Relaxed structures from a DFT study of C on Y's site in YOF (R-3m)

They can include metastable forms and reference structures, such as a clean host or a free molecule. Learned potentials proposed many of the starting structures, and made any amorphous part.

A periodic cell (CF22O22Y21, charge -5), relaxed in r2SCAN with forces of up to 0.38 eV/Å left:
66
Lattice="7.5924 -6.5752 0 -7.5924 -2.1917 6.2998 -1.8981 -7.6711 -6.2998" pbc="T T T"
F 0.057 -8.873 -5.678
Y 1.92 -9.966 -4.592
Y 3.825 -13.229 -4.479
Y -1.912 -9.883 -4.507
Y -0.013 -6.607 -4.463
O -1.958 -7.768 -4.36
O 0.025 -11.009 -4.033
O 3.829 -11.003 -4
O 1.31 -5.852 -2.788
O -1.934 -10.147 -2.35
O 1.902 -9.981 -2.346
O 5.626 -9.825 -2.305
O -4.031 -6.526 -2.313
O -0.015 -13.177 -2.248
C -0.006 -6.612 -2.244
Y 1.853 -7.742 -1.77
Y -3.813 -10.974 -1.749
Y 3.79 -11.039 -1.736
Y -0.03 -10.947 -1.733
Y -5.69 -7.714 -1.704
Y 5.67 -7.707 -1.718
Y -0.039 -4.451 -1.714
F -5.689 -12.159 -0.69
F -1.921 -12.155 -0.686
F -7.657 -8.804 -0.723
F 1.815 -12.038 -0.589
F 0.206 -8.974 -0.566
F -4.006 -8.912 -0.59
F 3.72 -8.905 -0.636
F -0.063 -2.172 -0.629
F -2.009 -5.202 -0.526
F 1.969 -5.219 -0.446
F -3.756 -11.094 0.605
F 5.504 -7.717 0.63
F -1.928 -14.239 0.671
F -0.119 -10.982 0.691
F -5.773 -7.657 0.681
F 1.906 -7.602 0.67
F -1.957 -7.654 0.839
F 3.907 -4.462 0.757
F -3.937 -4.438 0.806
F -0.037 -4.399 0.794
Y -1.953 -12.06 1.733
Y -3.869 -8.776 1.748
Y -0.101 -8.756 1.668
Y 3.712 -8.815 1.729
Y -1.952 -5.516 1.712
Y -5.807 -5.526 1.791
Y 1.89 -5.511 1.784
O -5.58 -10.065 2.15
O -7.718 -6.456 2.218
O -1.958 -9.867 2.277
O 1.778 -9.837 2.268
O 3.738 -6.666 2.325
O -3.876 -6.599 2.319
O -0.007 -6.588 2.327
O -2 -3.303 2.26
O -0.066 -8.785 3.999
O -1.945 -5.524 3.992
O -5.714 -5.373 4.02
O -3.868 -2.264 4.003
O -3.733 -8.816 4.064
Y -3.915 -6.64 4.545
Y -0.046 -6.594 4.59
Y -5.764 -3.278 4.576
F -1.894 -7.675 5.615

A periodic cell (CF22O22Y21, charge -4, atomic moments summing to 0.7 μB), relaxed in r2SCAN with forces of up to 0.35 eV/Å left:
66
Lattice="7.5924 -6.5752 0 -7.5924 -2.1917 6.2998 -1.8981 -7.6711 -6.2998" pbc="T T T"
F 0.052 -8.863 -5.674
Y 1.925 -9.97 -4.602
Y 3.819 -13.228 -4.485
Y -1.917 -9.886 -4.498
O -1.924 -7.745 -4.336
O 1.977 -7.852 -4.124
O 0.029 -11.002 -4.031
O 3.841 -11.006 -4.006
O 1.2 -5.915 -2.642
O -1.932 -10.145 -2.351
O 1.919 -10 -2.353
O 5.635 -9.811 -2.312
O -4.011 -6.536 -2.322
O -0.023 -13.187 -2.247
C 0.006 -6.606 -2.225
Y 1.912 -7.837 -1.787
Y 3.804 -11.062 -1.738
Y -3.816 -10.967 -1.748
Y -0.037 -10.964 -1.734
Y -5.686 -7.704 -1.708
Y 5.669 -7.68 -1.726
Y -0.071 -4.353 -1.708
F -5.703 -12.146 -0.697
F -1.924 -12.144 -0.678
F 3.73 -8.895 -0.652
F -7.647 -8.808 -0.677
F 1.82 -12.07 -0.603
F 0.227 -8.985 -0.569
F -4.012 -8.906 -0.591
F -0.062 -2.171 -0.64
F -1.986 -5.187 -0.526
F 1.945 -5.2 -0.442
F -3.77 -11.079 0.625
F 5.532 -7.716 0.638
F 1.904 -7.593 0.646
F -1.922 -14.246 0.658
F -0.098 -11.006 0.703
F -5.784 -7.675 0.718
F 3.911 -4.45 0.744
F -1.955 -7.652 0.829
F -3.941 -4.437 0.782
F -0.043 -4.38 0.795
Y -1.946 -12.063 1.725
Y -3.847 -8.781 1.723
Y 3.718 -8.805 1.727
Y -0.093 -8.75 1.668
Y -1.96 -5.515 1.718
Y -7.632 -8.828 1.766
Y -5.803 -5.511 1.773
Y 1.888 -5.506 1.78
O -7.713 -6.507 2.244
O -1.949 -9.863 2.276
O 1.788 -9.835 2.264
O 3.741 -6.656 2.317
O -3.889 -6.606 2.323
O -0.013 -6.583 2.314
O -2.005 -3.302 2.265
O -0.053 -8.776 4
O -1.951 -5.522 3.998
O -5.731 -5.385 4.007
O -3.871 -2.251 3.999
O -3.767 -8.82 4.054
Y -3.904 -6.63 4.556
Y -0.049 -6.587 4.579
Y -5.753 -3.275 4.565
F -1.906 -7.684 5.6

A periodic cell (CF22O22Y21, charge -5), relaxed in r2SCAN with forces of up to 0.36 eV/Å left:
66
Lattice="7.5924 -6.5752 0 -7.5924 -2.1917 6.2998 -1.8981 -7.6711 -6.2998" pbc="T T T"
F 0.081 -8.811 -5.646
O -1.99 -7.554 -4.565
Y 3.757 -13.151 -4.478
Y 1.899 -9.87 -4.538
Y -1.881 -9.783 -4.505
Y -0.089 -6.624 -4.404
O 0.123 -11.057 -4.088
O 3.827 -10.937 -3.998
O 1.898 -7.697 -3.995
O -0.724 -8.975 -2.753
O -5.771 -9.852 -2.306
O 1.976 -9.893 -2.309
O 5.642 -9.794 -2.253
C -1.889 -9.591 -2.255
O -4.029 -6.445 -2.299
O 0.213 -6.369 -2.261
O -0.024 -13.173 -2.243
O 3.739 -6.547 -2.23
Y -3.636 -10.774 -1.776
Y 3.787 -10.987 -1.696
Y -0.053 -10.863 -1.74
Y -5.694 -7.652 -1.697
Y 1.778 -7.72 -1.723
Y 5.64 -7.635 -1.679
Y -0.058 -4.362 -1.655
F -5.69 -12.059 -0.686
F -1.927 -12.04 -0.656
F 3.712 -8.778 -0.66
F -0.054 -2.137 -0.67
F 1.786 -12.042 -0.562
F -7.618 -8.776 -0.631
F 1.941 -5.356 -0.565
F -1.932 -5.268 -0.56
F -4.174 -8.816 -0.465
F 0.341 -8.913 -0.413
F -1.876 -14.062 0.644
F 5.51 -7.69 0.642
F -3.784 -10.966 0.739
F 1.936 -7.572 0.74
F -3.939 -4.389 0.726
F 0.004 -4.36 0.746
F 3.903 -4.386 0.672
F -0.096 -10.983 0.803
F -5.849 -7.604 0.85
F -1.954 -7.647 0.886
Y -1.94 -12.02 1.766
Y 3.747 -8.765 1.762
Y -3.842 -8.73 1.756
Y -0.091 -8.729 1.757
Y -5.797 -5.462 1.793
Y -1.93 -5.464 1.751
Y 1.881 -5.478 1.789
O -2.016 -3.308 2.211
O 1.813 -9.837 2.327
O -0.015 -6.559 2.322
O 3.752 -6.59 2.328
O -3.879 -6.531 2.344
O -1.961 -9.824 2.364
O -7.688 -6.515 2.379
O -0.036 -8.735 4.048
O -1.912 -5.491 4.015
O -5.735 -5.432 4.064
Y -3.818 -6.528 4.6
Y -0.021 -6.519 4.615
Y -5.713 -3.239 4.608
F -1.898 -7.653 5.613

A periodic cell (CF22O22Y21, charge -4, atomic moments summing to 0.6 μB), relaxed in r2SCAN with forces of up to 0.36 eV/Å left:
66
Lattice="7.5924 -6.5752 0 -7.5924 -2.1917 6.2998 -1.8981 -7.6711 -6.2998" pbc="T T T"
F 0.068 -8.831 -5.64
Y -1.909 -9.744 -4.554
Y 3.757 -13.137 -4.479
Y 1.885 -9.873 -4.527
O -1.98 -7.552 -4.539
Y -0.071 -6.588 -4.439
O 0.046 -11.029 -4.023
O 3.817 -10.93 -4
O 1.895 -7.695 -4.009
O -0.796 -9.003 -2.694
O -5.759 -9.866 -2.303
O 1.96 -9.882 -2.304
O 5.651 -9.798 -2.263
O -4.025 -6.446 -2.3
O 0.195 -6.395 -2.285
O -0.017 -13.157 -2.232
C -1.912 -9.568 -2.227
Y -3.729 -10.828 -1.753
Y 3.793 -10.986 -1.701
Y -0.001 -10.875 -1.69
Y -5.686 -7.654 -1.699
Y 1.799 -7.692 -1.722
Y 5.637 -7.637 -1.691
Y -0.056 -4.383 -1.667
F -5.68 -12.05 -0.689
F -1.933 -12.043 -0.694
F 3.722 -8.774 -0.657
F -0.057 -2.135 -0.666
F 1.804 -12.007 -0.565
F -7.615 -8.784 -0.637
F 1.939 -5.392 -0.58
F -1.93 -5.267 -0.564
F -4.115 -8.833 -0.504
F 0.33 -8.905 -0.421
F -1.878 -14.063 0.642
F -3.788 -10.975 0.729
F 5.537 -7.709 0.657
F -3.912 -4.378 0.742
F 0.015 -4.351 0.734
F 3.846 -4.368 0.704
F -0.098 -10.986 0.781
F -5.819 -7.599 0.802
F 1.935 -7.581 0.754
F -1.944 -7.65 0.875
Y -3.834 -8.733 1.747
Y -1.93 -5.478 1.739
Y -1.938 -12.021 1.764
Y 3.748 -8.767 1.76
Y -0.081 -8.718 1.76
Y -5.784 -5.461 1.796
Y 1.889 -5.469 1.792
O -1.967 -3.313 2.248
O 1.816 -9.84 2.326
O 3.758 -6.596 2.326
O -3.874 -6.536 2.343
O -0.009 -6.541 2.33
O -1.954 -9.827 2.353
O -7.672 -6.516 2.362
O -1.915 -5.476 4.019
O -3.847 -8.741 4.058
O -0.044 -8.735 4.053
O -5.733 -5.436 4.07
Y -3.821 -6.538 4.597
Y -0.019 -6.53 4.617
Y -5.723 -3.245 4.602
F -1.921 -7.645 5.633

A periodic cell (CF44O44Y43, charge -5), relaxed in r2SCAN with forces of up to 0.14 eV/Å left:
132
Lattice="-1.8981 -1.0959 12.5995 -11.3886 2.1917 -6.2998 3.7962 -10.9587 -6.2998" pbc="T T T"
O -7.64 -8.797 -10.707
C -5.692 -7.686 -8.563
O -7.633 -4.327 -8.604
Y -3.828 -8.779 -8.044
Y -5.695 -5.528 -8.03
F -1.844 -9.927 -6.942
F -9.496 -3.267 -6.942
F -7.66 -6.28 -6.813
F -3.668 -6.385 -6.742
F -9.424 1.005 -5.686
F -0.009 -8.759 -5.587
F -3.717 -8.708 -5.555
F -7.582 -2.237 -5.619
F -5.667 -5.456 -5.502
F -9.61 -5.447 -5.533
F -1.793 -5.437 -5.496
F -7.592 -8.765 -5.422
Y -5.707 -9.841 -4.605
Y -7.598 -6.599 -4.594
Y -5.694 -3.317 -4.561
Y -7.576 -0.056 -4.594
Y -1.88 -9.869 -4.549
Y 1.944 -9.884 -4.499
Y -3.778 -6.58 -4.516
Y 0.018 -6.58 -4.51
Y -9.523 -3.282 -4.538
O -5.668 -7.66 -3.963
O 1.889 -7.635 -4.008
O -7.622 -4.38 -4.001
O -3.776 -4.378 -3.963
O -9.465 -1.122 -4.042
O -5.646 -1.139 -4.026
O -1.872 -7.672 -3.944
O -11.409 -0.241 -2.35
O -5.68 -9.869 -2.275
O -1.892 -9.872 -2.274
O 1.691 -9.759 -2.337
O -7.607 -6.572 -2.278
O -9.521 -3.28 -2.28
O -5.717 -3.315 -2.298
O -1.9 -3.298 -2.256
O -7.55 -0.07 -2.348
O -3.785 -0.026 -2.29
O -3.787 -6.58 -2.227
O -0.002 -6.576 -2.231
Y -5.713 -1.104 -1.753
Y -9.497 -7.672 -1.707
Y -5.706 -7.678 -1.709
Y -1.879 -7.693 -1.686
Y 1.942 -7.725 -1.716
Y -7.627 -4.375 -1.736
Y -3.811 -4.389 -1.708
Y 0.015 -4.392 -1.683
Y -1.885 -1.097 -1.718
Y -9.515 -1.033 -1.748
F -7.599 -8.769 -0.747
F -3.785 -8.791 -0.673
F -5.728 -5.471 -0.691
F -1.903 -5.478 -0.658
F -9.521 -5.426 -0.714
F -7.595 -2.165 -0.708
F -3.859 -2.241 -0.722
F -0.012 -2.206 -0.7
F -0.067 -8.762 -0.603
F -9.234 0.884 -0.524
F -5.668 -7.661 0.64
F -9.545 -7.566 0.62
F -7.627 -4.28 0.615
F -2.027 -1.18 0.612
F -0.03 -10.926 0.74
F -1.933 -7.66 0.725
F -3.829 -4.418 0.671
F -0.024 -4.404 0.704
F -9.515 -1.185 0.75
F -5.72 -1.122 0.672
Y -9.528 -5.453 1.735
Y -7.601 -2.189 1.725
Y -3.824 -2.214 1.724
Y -7.577 -8.766 1.808
Y -3.861 -8.779 1.813
Y -0.036 -8.759 1.774
Y -5.749 -5.528 1.79
Y -1.941 -5.47 1.781
Y -11.38 -2.19 1.776
Y -0.002 -2.149 1.792
O -5.566 -10.039 2.142
O -7.682 -6.397 2.157
O -1.908 -9.882 2.318
O 1.86 -9.847 2.319
O -3.808 -6.574 2.315
O -0.053 -6.559 2.341
O -9.491 -3.263 2.319
O -5.729 -3.29 2.266
O -1.962 -3.308 2.266
O -11.379 -0.02 2.323
O -7.583 0.01 2.283
O -3.832 -0.05 2.266
O -6.239 -8.003 3.477
O -0.014 -8.758 4.045
O -1.941 -5.483 4.046
O -5.659 -5.368 4.026
O -7.578 -2.181 3.998
O -3.81 -2.218 3.969
O -3.686 -8.786 4.068
O -11.377 -2.193 4.059
Y -1.892 -9.881 4.601
Y -3.889 -6.61 4.567
Y -0.043 -6.547 4.593
Y -9.473 -3.309 4.573
Y -5.682 -3.272 4.564
Y -1.885 -3.257 4.573
Y -11.382 0.006 4.596
Y -7.578 -0.002 4.564
Y -3.738 -0.016 4.568
F -0.008 -10.986 5.608
F -9.43 -1.122 5.587
F -5.639 -1.132 5.617
F -1.88 -7.668 5.676
F -3.799 -4.375 5.682
F -0.019 -4.429 5.69
F -7.584 -4.332 5.66
F -2.079 -1.213 5.719
F -7.477 -0.069 6.916
F -0.028 -6.551 7.016
F -5.669 -3.306 7.015
F -1.879 -3.34 7.061
Y -5.677 -1.101 8.039
Y -1.867 -1.077 8.006
Y -3.771 -4.389 8.064
O -3.777 -2.2 8.6
O -1.872 -5.479 8.674
O -1.896 -1.099 10.313

A periodic cell (CF44O44Y43, charge -4, atomic moments summing to 0.6 μB), relaxed in r2SCAN with forces of up to 0.14 eV/Å left:
132
Lattice="-1.8981 -1.0959 12.5995 -11.3886 2.1917 -6.2998 3.7962 -10.9587 -6.2998" pbc="T T T"
O -7.664 -8.664 -10.891
O -5.465 -7.512 -8.636
O -7.587 -4.361 -8.604
Y -3.884 -8.807 -8.045
Y -5.709 -5.511 -8.02
F -1.891 -9.89 -6.962
F -9.468 -3.289 -6.968
F -3.733 -6.509 -6.895
F -7.583 -6.391 -6.894
F -9.39 1.027 -5.674
F -0.024 -8.754 -5.601
F -9.549 -5.491 -5.583
F -5.64 -5.475 -5.562
F -1.852 -5.466 -5.564
F -7.54 -2.23 -5.639
F -3.7 -8.678 -5.534
F -7.585 -8.778 -5.435
Y -5.723 -9.852 -4.569
Y -7.599 -6.614 -4.605
Y -9.503 -3.297 -4.566
Y -5.686 -3.312 -4.571
Y -7.609 -0.04 -4.559
Y -1.902 -9.866 -4.547
Y 1.873 -9.867 -4.531
Y -3.771 -6.579 -4.54
Y 0.026 -6.579 -4.521
O -9.442 -1.192 -4.081
O -5.668 -7.66 -3.975
O -1.864 -7.661 -3.952
O 1.915 -7.627 -4.021
O -7.589 -4.406 -4.027
O -3.769 -4.379 -3.987
O -5.654 -1.135 -4.03
O -10.257 0.836 -2.719
O 1.688 -9.747 -2.357
O -5.686 -9.869 -2.267
O -1.907 -9.868 -2.272
O -7.604 -6.587 -2.291
O -3.79 -6.582 -2.258
O -9.488 -3.3 -2.31
O -5.708 -3.317 -2.305
O -1.893 -3.292 -2.277
O -7.496 -0.048 -2.339
O -3.795 -0.007 -2.287
O 0.014 -6.578 -2.245
C -11.375 0.271 -2.246
Y -7.621 -4.387 -1.762
Y -9.504 -7.669 -1.712
Y -5.707 -7.678 -1.719
Y -1.876 -7.686 -1.702
Y 1.938 -7.729 -1.72
Y -3.797 -4.391 -1.729
Y 0.016 -4.395 -1.701
Y -5.69 -1.115 -1.746
Y -1.888 -1.088 -1.727
Y -9.472 -1.034 -1.722
F -7.59 -8.774 -0.694
F -3.803 -8.775 -0.668
F -5.716 -5.496 -0.695
F -1.908 -5.486 -0.678
F -9.506 -5.405 -0.733
F -7.591 -2.201 -0.676
F -3.845 -2.243 -0.73
F -0.005 -2.183 -0.723
F -0.062 -8.751 -0.611
F -9.103 0.931 -0.44
F -9.482 -7.481 0.593
F -2.039 -1.166 0.605
F -5.706 -7.68 0.696
F -1.942 -7.669 0.717
F -7.601 -4.373 0.656
F -3.837 -4.423 0.663
F -0.011 -4.406 0.659
F -5.72 -1.121 0.671
F -0.082 -10.904 0.759
F -9.516 -1.173 0.753
Y -9.488 -5.472 1.732
Y -5.726 -5.506 1.747
Y -11.382 -2.195 1.747
Y -7.599 -2.194 1.731
Y -3.801 -2.216 1.731
Y 0.005 -2.087 1.713
Y -7.65 -8.819 1.819
Y -3.837 -8.782 1.77
Y -0.028 -8.765 1.762
Y -1.911 -5.465 1.762
O -1.935 -3.328 2.227
O -5.673 -9.921 2.262
O -1.941 -9.861 2.329
O 1.863 -9.849 2.308
O -3.819 -6.584 2.306
O -0.027 -6.577 2.301
O -7.614 -6.534 2.274
O -9.48 -3.286 2.308
O -5.721 -3.317 2.272
O -11.387 -0.024 2.332
O -7.594 -0.004 2.298
O -3.856 -0.043 2.26
O -3.821 -8.77 4.037
O -0.028 -8.761 4.033
O -5.686 -5.477 4.013
O -1.91 -5.48 4.015
O -11.374 -2.204 4.035
O -7.568 -2.202 4.005
O -3.828 -2.217 3.963
Y -1.802 -3.173 4.535
Y -1.93 -9.861 4.586
Y -3.802 -6.567 4.578
Y -0.009 -6.54 4.565
Y -9.474 -3.307 4.569
Y -5.666 -3.3 4.556
Y -11.388 0.004 4.587
Y -7.58 -0.012 4.568
Y -3.74 -0.016 4.553
F -0.023 -10.952 5.6
F -1.907 -7.67 5.637
F 0.006 -4.458 5.649
F -7.565 -4.383 5.623
F -3.793 -4.388 5.638
F -9.436 -1.128 5.585
F -5.688 -1.126 5.627
F -2.185 -1.195 5.768
F -0.01 -6.574 7.002
F -5.67 -3.309 6.989
F -1.867 -3.344 7.043
F -7.562 -0.017 6.975
Y -3.767 -4.379 8.042
Y -5.689 -1.099 8.038
Y -1.869 -1.079 8.005
O -1.885 -5.492 8.637
O -3.79 -2.195 8.594
O -1.898 -1.087 10.311

A periodic cell (CF44O44Y43, charge -5), relaxed in r2SCAN with forces of up to 0.16 eV/Å left:
132
Lattice="-1.8981 -1.0959 12.5995 -11.3886 2.1917 -6.2998 3.7962 -10.9587 -6.2998" pbc="T T T"
O -7.676 -8.655 -10.921
O -5.447 -7.48 -8.62
O -7.588 -4.35 -8.601
Y -3.903 -8.823 -8.048
Y -5.699 -5.489 -8.019
F -1.89 -9.877 -6.951
F -9.467 -3.283 -6.972
F -3.727 -6.47 -6.878
F -7.579 -6.383 -6.896
F -7.503 -2.246 -5.669
F -9.372 1.047 -5.688
F -0.015 -8.74 -5.603
F -9.549 -5.493 -5.589
F -5.642 -5.469 -5.559
F -3.698 -8.659 -5.535
F -1.843 -5.463 -5.545
F -7.589 -8.77 -5.422
Y -5.73 -9.856 -4.572
Y -7.601 -6.609 -4.603
Y -9.506 -3.298 -4.568
Y -5.684 -3.305 -4.575
Y -7.605 -0.031 -4.557
Y -1.906 -9.856 -4.546
Y 1.871 -9.873 -4.53
Y -3.77 -6.571 -4.539
Y 0.03 -6.571 -4.516
O -9.371 -1.216 -4.14
O -5.668 -7.655 -3.971
O 1.917 -7.62 -4.015
O -7.584 -4.404 -4.032
O -3.767 -4.373 -3.988
O -5.646 -1.134 -4.031
O -1.859 -7.655 -3.947
O -10.187 0.872 -2.773
O 1.681 -9.735 -2.355
O -5.688 -9.864 -2.265
O -1.918 -9.854 -2.265
O -7.609 -6.582 -2.294
O -3.788 -6.578 -2.257
O -9.483 -3.311 -2.319
O -5.708 -3.317 -2.31
O -1.894 -3.288 -2.276
O -7.474 -0.043 -2.341
O -3.799 0.004 -2.278
C -11.353 0.252 -2.268
O 0.012 -6.571 -2.239
Y -7.626 -4.377 -1.765
Y -9.521 -1.013 -1.766
Y -9.511 -7.657 -1.708
Y -5.714 -7.674 -1.716
Y -1.876 -7.678 -1.694
Y 1.94 -7.723 -1.718
Y -3.798 -4.385 -1.728
Y 0.017 -4.383 -1.694
Y -5.696 -1.113 -1.745
Y -1.889 -1.081 -1.714
F -7.595 -8.761 -0.7
F -3.817 -8.761 -0.66
F -5.721 -5.498 -0.705
F -1.909 -5.478 -0.678
F -9.509 -5.395 -0.733
F -7.584 -2.214 -0.672
F -3.85 -2.244 -0.737
F -0.008 -2.182 -0.738
F -0.068 -8.749 -0.606
F -9.082 0.928 -0.426
F -9.487 -7.465 0.589
F -3.858 -4.43 0.648
F -2.07 -1.129 0.591
F -5.722 -7.673 0.704
F -1.948 -7.662 0.714
F -7.601 -4.38 0.654
F -0.009 -4.41 0.659
F -5.723 -1.107 0.666
F -0.103 -10.887 0.786
F -9.511 -1.164 0.774
Y -9.487 -5.469 1.731
Y -5.732 -5.503 1.745
Y -11.379 -2.186 1.746
Y -7.597 -2.186 1.723
Y -3.802 -2.204 1.731
Y -7.667 -8.847 1.848
Y -3.845 -8.768 1.78
Y -0.037 -8.755 1.769
Y -1.909 -5.44 1.774
Y 0.037 -2.116 1.763
O -1.978 -3.311 2.184
O -5.669 -9.911 2.267
O -1.953 -9.848 2.338
O 1.857 -9.839 2.312
O -3.822 -6.575 2.305
O -0.031 -6.58 2.291
O -7.621 -6.529 2.278
O -9.475 -3.283 2.306
O -5.727 -3.311 2.265
O -11.391 -0.017 2.342
O -7.592 0.005 2.299
O -3.869 -0.022 2.264
O -3.828 -8.758 4.048
O -0.036 -8.747 4.037
O -5.681 -5.464 4.001
O -1.912 -5.488 4.013
O -11.368 -2.198 4.038
O -7.563 -2.192 4.001
O -3.837 -2.196 3.956
Y -5.646 -3.287 4.55
Y -1.712 -3.121 4.513
Y -1.938 -9.846 4.592
Y -3.799 -6.55 4.579
Y -0.011 -6.511 4.555
Y -9.466 -3.298 4.568
Y -11.396 0.011 4.598
Y -7.582 -0.007 4.569
Y -3.743 -0.013 4.553
F -0.024 -10.932 5.59
F -1.912 -7.658 5.647
F -7.54 -4.379 5.614
F -9.429 -1.125 5.582
F -5.69 -1.114 5.633
F 0.016 -4.458 5.681
F -3.813 -4.398 5.653
F -2.247 -1.183 5.805
F -0.012 -6.573 7.009
F -5.666 -3.294 6.993
F -7.558 -0.006 6.973
F -1.867 -3.336 7.065
Y -3.765 -4.368 8.039
Y -5.692 -1.09 8.048
Y -1.873 -1.075 8.008
O -1.881 -5.485 8.645
O -3.796 -2.187 8.605
O -1.903 -1.076 10.317

A periodic cell (CF22O22Y21, charge -5), relaxed in r2SCAN with forces of up to 0.17 eV/Å left:
66
Lattice="7.5924 -6.5752 0 -7.5924 -2.1917 6.2998 -1.8981 -7.6711 -6.2998" pbc="T T T"
F 0.236 -8.905 -5.696
F 1.969 -12.049 -5.541
O -1.894 -7.7 -5.293
Y 3.886 -13.209 -4.453
Y 1.945 -9.891 -4.525
Y -1.893 -9.791 -4.489
Y -0.089 -6.615 -4.469
O 0.082 -10.985 -3.997
O 3.851 -10.905 -3.97
O 1.966 -7.715 -4.009
C -1.884 -7.698 -3.701
O 3.41 -12.942 -2.263
O -1.91 -10.279 -2.329
O -5.761 -9.915 -2.268
O 1.908 -9.883 -2.29
O 0.374 -6.343 -2.278
O -0.014 -13.149 -2.218
O 5.678 -9.786 -2.24
Y 3.797 -10.972 -1.701
Y -3.786 -10.94 -1.728
Y -0.017 -10.924 -1.711
Y -5.684 -7.682 -1.682
Y 1.862 -7.691 -1.723
Y 5.687 -7.64 -1.659
Y -0.032 -4.39 -1.671
F -5.581 -12.133 -0.688
F -7.577 -8.754 -0.664
F 3.687 -8.818 -0.657
F -0.024 -2.21 -0.661
F -1.916 -12.08 -0.592
F -3.969 -8.856 -0.59
F 0.128 -8.838 -0.597
F -1.917 -5.282 -0.575
F 1.748 -11.982 -0.501
F 2.015 -5.384 -0.52
F 5.435 -7.753 0.628
F -1.869 -14.057 0.696
F -3.756 -10.964 0.713
F 1.873 -7.633 0.721
F -3.887 -4.411 0.747
F -0.098 -10.91 0.773
F -5.695 -7.607 0.764
F 0.029 -4.429 0.757
F -1.924 -7.637 0.873
Y -3.813 -8.746 1.74
Y -0.061 -8.726 1.723
Y -1.898 -5.485 1.743
Y -1.909 -12.025 1.791
Y 3.743 -8.782 1.776
Y -5.748 -5.469 1.806
Y 1.928 -5.465 1.81
O 1.816 -9.852 2.326
O 3.73 -6.643 2.34
O -7.622 -6.478 2.35
O -1.999 -3.318 2.273
O -1.932 -9.818 2.355
O -3.837 -6.55 2.367
O 0.024 -6.564 2.353
O -0.023 -8.749 4.038
O -1.876 -5.505 4.015
O -3.799 -8.758 4.067
O -5.693 -5.442 4.09
Y -3.799 -6.57 4.618
Y 0.003 -6.554 4.65
Y -5.743 -3.263 4.64
F -1.92 -7.628 5.617

A periodic cell (CF22O22Y21, charge -4, net moment 1 μB), relaxed in HSE06 with forces of up to 0.17 eV/Å left:
66
Lattice="7.5924 -6.5752 0 -7.5924 -2.1917 6.2998 -1.8981 -7.6711 -6.2998" pbc="T T T"
F 0.073 -8.835 -5.639
Y -1.908 -9.74 -4.556
Y 3.757 -13.137 -4.472
Y 1.886 -9.876 -4.52
O -1.982 -7.549 -4.535
Y -0.075 -6.59 -4.43
O 0.05 -11.033 -4.017
O 3.819 -10.929 -3.993
O 1.894 -7.699 -4
O -0.801 -9.022 -2.7
O -5.759 -9.865 -2.308
O 1.956 -9.883 -2.308
O 5.651 -9.799 -2.266
O -4.037 -6.436 -2.307
O 0.209 -6.392 -2.292
O -0.017 -13.16 -2.237
C -1.913 -9.588 -2.235
Y -3.73 -10.828 -1.763
Y 3.792 -10.982 -1.709
Y -0.001 -10.876 -1.698
Y -5.684 -7.653 -1.708
Y 1.8 -7.694 -1.728
Y 5.636 -7.639 -1.701
Y -0.055 -4.384 -1.674
F -5.678 -12.053 -0.696
F -1.933 -12.041 -0.701
F 3.72 -8.774 -0.663
F -0.054 -2.134 -0.679
F 1.804 -12.008 -0.566
F -7.615 -8.787 -0.647
F 1.943 -5.39 -0.581
F -1.932 -5.265 -0.567
F -4.118 -8.832 -0.504
F 0.329 -8.901 -0.421
F -1.879 -14.057 0.642
F -3.787 -10.977 0.735
F 5.531 -7.709 0.655
F 0.015 -4.352 0.735
F 3.849 -4.367 0.706
F -0.099 -10.987 0.792
F -5.822 -7.597 0.813
F 1.937 -7.578 0.765
F -3.913 -4.375 0.751
F -1.945 -7.645 0.901
Y -1.927 -5.469 1.75
Y -1.938 -12.022 1.772
Y 3.752 -8.763 1.768
Y -3.838 -8.735 1.756
Y -0.08 -8.718 1.768
Y -5.785 -5.462 1.805
Y 1.89 -5.468 1.801
O 1.817 -9.839 2.331
O 3.759 -6.595 2.33
O -3.873 -6.537 2.347
O -0.008 -6.542 2.335
O -1.967 -3.309 2.257
O -1.954 -9.827 2.356
O -7.673 -6.514 2.369
O -3.845 -8.739 4.05
O -0.043 -8.732 4.044
O -1.916 -5.479 4.013
O -5.732 -5.436 4.064
Y -3.821 -6.538 4.588
Y -0.018 -6.525 4.609
Y -5.723 -3.245 4.593
F -1.92 -7.646 5.621

A periodic cell (CF22O22Y21, charge -5), relaxed in HSE06:
66
Lattice="7.5924 -6.5752 0 -7.5924 -2.1917 6.2998 -1.8981 -7.6711 -6.2998" pbc="T T T"
F 0.061 -8.876 -5.679
Y 1.923 -9.965 -4.579
Y 3.83 -13.227 -4.47
Y -1.911 -9.88 -4.501
Y -0.011 -6.604 -4.46
O -1.959 -7.768 -4.355
O 2.015 -7.876 -4.14
O 0.028 -11.008 -4.027
O 3.832 -11.001 -3.994
O 1.311 -5.851 -2.793
O -1.935 -10.165 -2.36
O -0.017 -13.178 -2.259
O 1.898 -9.978 -2.346
O 5.625 -9.824 -2.307
O -4.044 -6.515 -2.32
C -0.003 -6.611 -2.244
Y -3.812 -10.978 -1.757
Y 1.849 -7.737 -1.779
Y 3.787 -11.034 -1.744
Y -0.029 -10.946 -1.74
Y -5.69 -7.71 -1.716
Y 5.667 -7.707 -1.728
Y -0.037 -4.456 -1.725
F -5.685 -12.161 -0.694
F -1.916 -12.157 -0.694
F -7.655 -8.805 -0.741
F 1.811 -12.044 -0.594
F 0.199 -8.974 -0.566
F -4.008 -8.915 -0.596
F 3.714 -8.901 -0.64
F -0.064 -2.169 -0.637
F -2.012 -5.201 -0.525
F 1.978 -5.224 -0.446
F -3.752 -11.098 0.608
F 5.5 -7.719 0.632
F -1.929 -14.235 0.668
F -0.119 -10.982 0.698
F -5.768 -7.657 0.683
F 1.901 -7.601 0.682
F 3.913 -4.457 0.766
F -3.944 -4.435 0.812
F -0.037 -4.397 0.802
F -1.957 -7.655 0.862
Y -1.953 -12.061 1.743
Y -0.1 -8.76 1.677
Y 3.711 -8.814 1.735
Y -1.953 -5.515 1.72
Y -3.871 -8.78 1.756
Y -5.809 -5.528 1.8
Y 1.891 -5.507 1.79
O -7.718 -6.451 2.226
O -1.957 -9.868 2.281
O 1.779 -9.836 2.275
O 3.738 -6.667 2.327
O -3.876 -6.6 2.324
O -0.007 -6.59 2.327
O -2.003 -3.304 2.266
O -0.066 -8.785 3.994
O -1.944 -5.525 3.986
O -5.711 -5.373 4.014
O -3.866 -2.265 3.996
O -3.734 -8.812 4.058
Y -3.914 -6.639 4.539
Y -0.046 -6.594 4.579
Y -5.764 -3.279 4.567
F -1.891 -7.678 5.605
